Computed values

Compound; Space group; Case; Method; Remark; Result; experimental value
CuPt-ordered Ga0.5Al0.5As; -; -; GFN1-xTB (tight binding); without LO-TO splitting; highest Γ-point phonon frequency 322 1/cm; -
TaScBa2O6; P4/mmm; -; hybrid DFT (HSE06); -; calculated band gap 2.44 eV; TaScBa2O6 (Fm-3m): band gap = 4.66 eV (powder, diffuse reflectance)
ordered Ga0.5Al0.5P0.5Sb0.5; Pmm2; -; PET-OMAD-S (machine-learned potential); -; volume per atom 24.2 Å^3/atom; -
Zn3PbS4; P3m1; -; DFT-PBEsol; -; "density 4.989 g cm⁻³; average nearest-neighbor distance 2.377 Å; unit-cell parameter a 3.845 Å; c-axis lattice parameter 13.82 Å; ⟨d⟩ from the Pb site to its 4 NNs 2.804 Å"; -
Hg6Se5Te; P3m1; -; SevenNet-0 (machine-learned potential); -; "elastic stiffness c44 7.59 GPa; Poisson's ratio from the Hill-averaged bulk and shear moduli 0.408; longitudinal acoustic velocity (polycrystalline average) 2.593 km s⁻¹; transverse sound velocity v_t of the polycrystalline aggregate 1.020 km s⁻¹; Debye temperature Θ_D from the average sound velocity 108.5 K"; -
NiFeSi2; P21; under uniaxial strain of +3% in the [100] direction; SevenNet-0 (machine-learned potential); -; "E_strain 3.672 meV/atom; uniaxial stress (tension positive) 3.414 GPa"; -
Zr3Si3N8; R3; biaxial ε_∥ = +1.2%, (0001) plane; DFT-PBEsol; -; "hole eff. mass (directional harmonic avg.) 1.680 mₑ; E_strain 2.786 meV/atom; ⟨σ_∥⟩ (tension positive) 3.565 GPa"; -
Sr2ZrSnO6; I4/m; at 6 GPa; DFT-PBE; -; volume per atom 13.5 Å^3/atom; -
Ba2LaSbO6; R-3; +1% biaxial strain in the (0001) plane; PBE0@PBE; -; calculated band gap 6.20 eV; -
WRuC2; P3m1; -; PET-MAD-S 1.6 (machine-learned potential); -; bulk elastic modulus 260 GPa; -
FeScLa2O6; R-3; at 5 GPa; DFT-PBE; -; magnetic moment 0.48 Bohr magnetons per atom; -
ordered InP0.5As0.5; Cm; -; PET-OMat-S (machine-learned potential); -; formation energy per atom -0.23 eV atom⁻¹; -